Computed values

Within DFT-PBEsol, trigonal InCu2Sb2 [P-3m1, no. 164] is found to have a volume of 21.6 Å3/atom.
Within r2SCAN+SOC, trigonal InAg4Au [P3m1, no. 156] is found to have a volume of 18.3 Å3/atom.
AuCd-type IrMo (-2% biaxial strain in the (001) plane) was studied in DFT-PBEsol, where its lowest Γ-point phonon frequency excluding acoustic modes (imaginary reported as negative) equals 119.8 1/cm.
Within DFT-HSE06, rhombohedral HgCd6Se3Te4 [R3m, no. 160] is found to have a ΔH_f of -0.60 eV per atom.
Within Stillinger-Weber (force field), Cd4SSeTe2 [P-42m] (remark: without LO-TO splitting) is found to have a highest phonon wavenumber at q = 0 (without LO–TO splitting) of 340 1/cm.
Within DFT-r2SCAN, YTlSe2 [P63/mmc] (-2% biaxial strain in the (0001) plane) is found to have an E(ε) − E(0) of 6.236 meV atom⁻¹ and a mean biaxial stress (tension positive) of -1.757 GPa.
orthorhombic AlIn3P3As [Pmm2, no. 25] was studied in r2SCAN0, where its calculated energy band gap equals 2.45 eV.
Within DFT-r2SCAN, tetragonal AlFeGe [P4/nmm, no. 129] is found to have a lowest Γ-point phonon frequency excluding acoustic modes (imaginary reported as negative) of 154.8 1/cm.
trigonal GaBNP [P3m1, no. 156] (-1.2% biaxial strain in the (0001) plane) was studied in DFT-PBEsol (remark: without LO-TO splitting), where its highest phonon wavenumber at q = 0 (without LO–TO splitting) equals 896 1/cm.
Within DFT-r2SCAN, cubic Pt3V [Pm-3m, no. 221] (-1% uniaxial strain along [111]) is found to have a lattice parameter a of 3.892 Å, a ρ_calc of 17.92 g/cm³, an average nearest-neighbor distance of 2.741 Å, a shortest Pt nearest-neighbour distance of 2.741 Å, a maximum first-shell bond length around platinum of 2.764 Å and a mean transverse normal strain of 0.269 %. Measurements on unstrained Pt3V (Pm-3m) find a = 3.87 Å (diffraction).
ferruccite (NaBF4) [Cmcm] (at 4.5 GPa) was studied in DFT-r2SCAN, where its volume equals 10.4 Å3/atom. In experiments on NaBF4 (Cmcm) at ambient pressure, the volume is 12.11 Å³/atom (diffraction).
Within DFT-r2SCAN, triclinic Ag4TeS7 [P1, no. 1] (+2.4% biaxial strain in the (001) plane) is found to have a volume of 23.3 Å3/atom.